- rhombohedral Bi2Ag3Na3 in R-3m: MACE-MPA-0 (machine-learned potential) cell volume per atom 27.5 A^3/atom
- TbCuAs2 in P4/nmm: WC total magnetic moment per atom 1.50 μB/atom
- orthorhombic C2N2S in Pbca, +1% (100) biaxial strain: r2SCAN+D3(BJ) distance from nitrogen to the furthest atom in its first coordination sphere 1.157 angstrom, lattice strain perpendicular to the (100) planes -0.770 %
- rhombohedral SnSe2 in R-3m, lattice fixed to that of ZrSe2: rev-vdW-DF2 GH 16.02 GPa, Hill-averaged Young's modulus 41.35 GPa, second-order elastic constant C11 107.6 GPa, second-order elastic constant C12 33.42 GPa, second-order elastic constant C13 13.70 GPa, second-order elastic constant C33 28.14 GPa
- orthorhombic PdFeLa2Ge4 in Amm2, ferromagnetic: SOGGA total magnetic moment per atom 0.20 μB/atom
- AgSc3As2Te2 in P-4m2: DFT-r2SCAN formation energy from the elements -0.96 eV atom⁻¹
- tetragonal Ag5Ta in P4/mmm: SevenNet-l3i5 (machine-learned potential) bulk modulus B0 114 GPa
- tetragonal Zn3Rh4As in I4/mmm: r2SCAN+SOC DOS within ~0.2 eV of EF 0.240 states/eV per atom
- trigonal CrTa2Ba3O9 in P-3m1: DFT-HSE06 DOS within ~0.4 eV of EF 0.107 states/eV per atom, spin polarization near the Fermi level -90.04 %, highest spin moment of any atom 2.446 μB
- dehydroxylated pyrophyllite (Al2Si4O11): MACE-MPA-0+D3(BJ) (machine-learned potential) cell volume per atom 13.2 A^3/atom [expt.: volume 13.06 Å³/atom (diffraction)]
- orthorhombic Al5IrNiCo2Ru in Amm2: DFT-HSE06 cell volume per atom 12.4 A^3/atom
- orthorhombic Si5GeC4 in Imm2, +1% [100] uniaxial strain: DFT-r2SCAN cell length a 3.190 angstrom, cell parameter along the b axis 16.42 angstrom, unit cell dimension c 4.581 angstrom, mass density 3.613 g/cm^3, mean NN distance 1.945 angstrom, shortest C–neighbor distance in the first coordination shell 1.891 angstrom